First-principles data

When the gadolinium oxyselenide (11-20) surface in P-3m1 (7.7 Å film) is calculated with PBEsol, the magnetization M is 2.80 Bohr magnetons per atom.
We ran PBEsol on MnCoAlIn in Imma and found that its magnetization M is 0.63 Bohr magnetons per atom.
When the IrK4O4 (100) surface in I4/m (11.7 Å film) is calculated with PBEsol, the magnetization M is 0.33 Bohr magnetons per atom.
We ran r2SCAN on CaMgCr4O8 in F-43m (remark: not the ground state) and found that its magnetization M is 0.86 Bohr magnetons per atom.
When the CuAgCo2 (010) surface in Cm (7.7 Å film) is calculated with PBEsol, the magnetization M is 0.84 Bohr magnetons per atom.
When HfZrCoNi3Si4 in P2 is calculated with r2SCAN, the magnetization M is 0.14 Bohr magnetons per atom.
We ran PBEsol on a nanosheet of VZrS4 and found that its magnetization M is 0.16 Bohr magnetons per atom.
When the (100) surface of VSnO4 in Cmmm (6.5 Å film) is calculated with vdW-DF-C09, the magnetization M is 0.17 Bohr magnetons per atom.
We ran r2SCAN on manganese molybdate in P2/c (remark: not the ground state) and found that its magnetization M is 0.49 Bohr magnetons per atom.
When the AlCoNi (110) surface in F-43m (7.8 Å film) is calculated with PBE, the magnetization M is 0.47 Bohr magnetons per atom.
When the (010) surface of Na2MnCl4 in Pbam (18.1 Å film) is calculated with revPBE, the magnetization M is 0.71 Bohr magnetons per atom.
We ran r2SCAN on the (001) surface of FeMoSi2 in P21 (9.4 Å film) and found that its magnetization M is 0.63 Bohr magnetons per atom.
When the CuFe (110) surface in P4/mmm (5.2 Å film) is calculated with PBE, the magnetization M is 1.47 Bohr magnetons per atom.
When the L21 SnNi2Mn (110) surface (6.3 Å film) is calculated with PBE, the magnetization M is 1.13 Bohr magnetons per atom.
We ran r2SCAN on chromium diantimonide in Pnnm (remark: not the ground state) and found that its magnetization M is 1.02 Bohr magnetons per atom. In experiments on CrSb2 (I4/mcm), the saturation moment per atom is 0.4 μB (saturation moment).
We ran BLYP on a (111) surface slab of gold (about 12 Å thick, with Ni for the outermost Au) and found that its magnetization M is 0.20 Bohr magnetons per atom.
When a (111) film of Ni3Fe (about 8 Å thick, with Pd for the outermost Ni) is calculated with revPBE, the magnetization M is 1.10 Bohr magnetons per atom.
When RuTiCa2Ba2O8 in Amm2 is calculated with PBEsol, the magnetization M is 0.14 Bohr magnetons per atom.
We ran r2SCAN on B2 CoFe in Pm-3m and found that its magnetization M is 2.41 Bohr magnetons per atom. When it is measured, the saturation moment per atom is 2.42 μB (ordered alloy).
We ran PW91 on α-iron and found that its magnetization M is 2.08 Bohr magnetons per atom. Experiment gives it a saturation moment per atom of 2.2 μB (bcc).
When the (001) surface of Fe2NiO3 in I4/mmm (6.5 Å film) is calculated with PBE, the magnetization M is 1.67 Bohr magnetons per atom.
When D03 GaFe3 in Fm-3m is calculated with PBEsol, the magnetization M is 1.48 Bohr magnetons per atom.
We ran PBE+U on ZnCo5O8 in F-43m and found that its magnetization M is 1.24 Bohr magnetons per atom.
We ran optB88-vdW on a nanosheet of VPBr in P3m1 (2 layers) and found that its magnetization M is 0.33 Bohr magnetons per atom.
When the (11-20) surface of NiFe in R-3m (6.2 Å film) is calculated with PBEsol, the magnetization M is 1.73 Bohr magnetons per atom.
We ran PBE on the NiMnCoFe (110) surface in P4mm (4.1 Å film) and found that its magnetization M is 2.25 Bohr magnetons per atom.
We ran PBEsol on AlNiMnSi in F-43m and found that its magnetization M is 0.08 Bohr magnetons per atom.
When CuSrBaO3 in Pmmn is calculated with PBE (remark: doubtful), the magnetization M is 0.04 Bohr magnetons per atom.
When the lithium iron arsenide (100) surface in P4/nmm (7.6 Å film) is calculated with revPBE, the magnetization M is 0.59 Bohr magnetons per atom.
When a nanosheet of Co3ZnBr8 is calculated with PBEsol, the magnetization M is 0.75 Bohr magnetons per atom.
We ran PBEsol on a (0001) surface slab of Sn2Cr (about 7 Å thick, with Mo for the outermost Cr) and found that its magnetization M is 0.49 Bohr magnetons per atom.
When the (010) surface of SrCuFeO3 in Amm2 (3.9 Å film) is calculated with PBE, the magnetization M is 0.60 Bohr magnetons per atom.